Formula, Space group, System, expt., Theory, Mean atomic volume [A^3/atom]
InGaTe2, R3m, -, -, PET-MAD-S 1.6+D3(BJ) (machine-learned potential), 32.7
ZrSiO4, I41/amd, -, volume 10.97 Å³/atom (diffraction), DFT-PBEsol, 10.9
WSnS4, Imma, -, -, MACE-MPA-0 (machine-learned potential), 22.2
rock-salt germanium monosulfide, -, -, GeS (Pnma): volume 20.48 Å³/atom (diffraction), PET-OMat-S (machine-learned potential), 20.1
Sr3P4, Fdd2, +1.5% axial strain in the [001] direction, unstrained Sr3P4 (Fdd2): volume 25.90 Å³/atom (diffraction), DFT-PBEsol, 25.4
IrSn4, Ccce, +1.5% biaxial strain in the (001) plane, unstrained IrSn4 (I41/acd): volume 22.66 Å³/atom (diffraction), MACE-MPA-0 (machine-learned potential), 24.0
CdZnSSe, Pmm2, -, -, PET-MAD-S 1.6 (machine-learned potential), 23.9
W2Mo2S7Se, Pm, -1.6% isotropic strain within the (001) plane, -, PBE+D3(BJ), 17.2
Ru2CTe, Pmn21, -1.6% isotropic strain within the (001) plane, -, PET-OMAD-S (machine-learned potential), 15.1
BaSrHf2O6, P4/mmm, -, -, DFT-PBEsol, 14.1
barium manganese arsenide, I4/mmm, -, -, DFT-PBEsol, 20.9
CuAu-ordered AlGaN2, -, -, -, SevenNet-l3i5 (machine-learned potential), 11.2